{"compound": "Ba3V2O8", "space_group": "R-3m", "system": "-0.5% biaxial strain in the (0001) plane", "method": "TM", "theoretical energy gap [eV]": 3.8, "experiment": "unstrained Ba3V2O8 (R-3m): optical gap 3.57 eV (powder, diffuse reflectance edge)"}
{"compound": "In3AlAsSb3", "space_group": "No. 160", "method": "r2SCAN", "formation energy [eV atom⁻¹]": -0.3}
{"compound": "La6Sb2BiAs3", "space_group": "No. 5", "method": "HSE06", "volume per atom [Å³ per atom]": 32}
{"compound": "YZr5Al4", "space_group": "No. 123", "method": "LDA", "volume per atom [Å³ per atom]": 19}
{"compound": "Na2SiSeO6", "space_group": "No. 146", "method": "ωB97X", "theoretical energy gap [eV]": 10.1}
{"compound": "NbIr", "space_group": "No. 63", "method": "PBEsol", "bulk resistivity at room temperature [μΩ·cm]": 29}
{"compound": "MgSc2Se", "space_group": "No. 166", "method": "r2SCAN", "electronic density of states near the Fermi level (within about 0.2 eV) [states/eV per atom]": 0.732, "mean Fermi velocity ⟨vF⟩ [10⁵ m/s]": 3.238, "directionally averaged bare plasma frequency [eV]": 3.314, "bare in-plane plasma frequency ωp,ab [eV]": 3.232, "c-axis Drude plasma frequency [eV]": 3.473, "direction-averaged ρλ [10⁻¹⁶ Ω m²]": 16.59}
{"compound": "LiIn2AsTe2", "space_group": "No. 119", "method": "PBEsol", "remark": "without LO-TO splitting", "highest phonon wavenumber at q = 0 (without LO–TO splitting) [cm-1]": 337}